cadmium zinc selenide (Cd5Zn2Se7) (R3m), biaxially strained by +1.5% in the (0001) plane, cell otherwise fixed by HSE06 => calculated smallest direct gap 1.537 eV, energy relative to the unstrained cell 3.710 meV/atom, mean in-plane stress, positive in tension 1.687 GPa
AuAg intermetallic (I41/amd), initial structure Fddd by r²SCAN => elastic constant C13 119.5 GPa, elastic constant C33 149.2 GPa, elastic constant C44 44.69 GPa, energy relative to the I41/amd structure 0.000 meV/atom, Poisson's ratio (Hill average) 0.395, longitudinal speed of sound in a polycrystal 3.387 km/s
cubic perovskite KUO3 by LDA+U => net moment 0.20 μB per atom
Sb4As2TeS3 (Cm), -1.6% axial strain in the [010] direction by HSE06+D3 => longest distance from Sb to its first shell of neighbours 2.815 Å, mean transverse strain 0.666 %
demicheleite-(Br) (BiSBr) (Pnma) by PBE0@PBE => calculated smallest direct gap 3.488 eV [experiment: BiSBr (Pnma): smallest direct gap = 2.03 eV (film, photothermal deflection spectroscopy)]
barium scandium oxide (Ba2Sc2O5) (Pbam), pressurized to 8 GPa by HSE06 => change in volume -6.354 %
In3GaP3Sb (Cm) by PET-OMAD-S (machine-learned potential) (remark: without LO-TO splitting) => top optical phonon 338 cm⁻¹
RuCoCu2Al6 intermetallic (P3m1) by r²SCAN => density of states within about 0.2 eV of the Fermi level 0.329 states/eV per atom, shear modulus (Hill average) 83.12 GPa, Young's modulus (Hill average) 207.0 GPa, elastic constant C11 238.2 GPa, elastic constant C12 86.71 GPa, elastic constant C13 69.30 GPa
cobalt iron aluminum silicide (Co8Fe4AlSi3) (Pm-3m), under biaxial strain of -3% in the (001) plane by GGA-PBEsol => density 7.860 g/cm³, mean distance to the nearest neighbour 2.384 Å, shortest distance from Fe to its first shell of neighbours 2.365 Å, longest distance from Fe to its first shell of neighbours 2.424 Å, strain normal to the (001) plane 4.966 %
manganese tetraboride (Immm), under biaxial strain of +1.5% in the (001) plane by GGA-PBEsol => net moment 0.11 μB per atom
PdAg2Cu3Sn6 intermetallic (P3m1), -1% axial strain in the [0001] direction by PET-OMAD-S (machine-learned potential) => volume 19.8 Å³ per atom
γ-SeO2 (Pmc21), -1% biaxial strain in the (001) plane by HSE06+D3(BJ) => calculated smallest direct gap 5.403 eV
magnesium monoxide (Pm-3m), pressurized to 12 GPa by GGA-PBEsol => mean electron mass 0.31 electron masses
ZnCdHg3S2Te3 (Pm), biaxially strained by +1% in the (001) plane, cell otherwise fixed by GGA-PBEsol => energy relative to the unstrained cell 1.723 meV/atom, mean in-plane stress, positive in tension 1.023 GPa
Hg4Cd3Se2Te5 (R3m) by PET-OMAD-S (machine-learned potential) => lowest optical phonon at the zone centre (negative if imaginary) 12.84 cm⁻¹
CsRbZn2SbP (P-3m1) by HSE06 => calculated smallest direct gap 0.434 eV
SnCl3Br (Pmn21), pressurized to 2 GPa by PBEsol+D3(BJ) => hole mass (harmonic mean over directions) 1.625 m_e
B2 NiMn (Pm-3m) by LDA (remark: doubtful: it includes the strain energy of another functional's geometry) => energy of formation 0.23 eV per atom
3R-tantalum carbosulfide, under biaxial strain of +1% in the (0001) plane by rVV10 => volume 16.5 Å³ per atom
barium gold germanide (BaAu3Ge) (I4mm) by GGA-PBEsol => density of states within about 0.2 eV of the Fermi level 0.405 states/eV per atom
ordered Hf0.5Ti2.5Sn2 (P4/m), under biaxial strain of +0.75% in the (001) plane by MACE-MPA-0 (machine-learned potential) => volume 19.7 Å³ per atom
NaCaPbNbO6 (F-43m) by r²SCAN => volume 13.5 Å³ per atom
C9H7As3 (P-1) by r2SCAN+D3(BJ) (remark: doubtful) => mean electron mass 1.36 electron masses
NaICl2 (P63/mmc) by PBEsol+SOC => calculated band gap 1.11 eV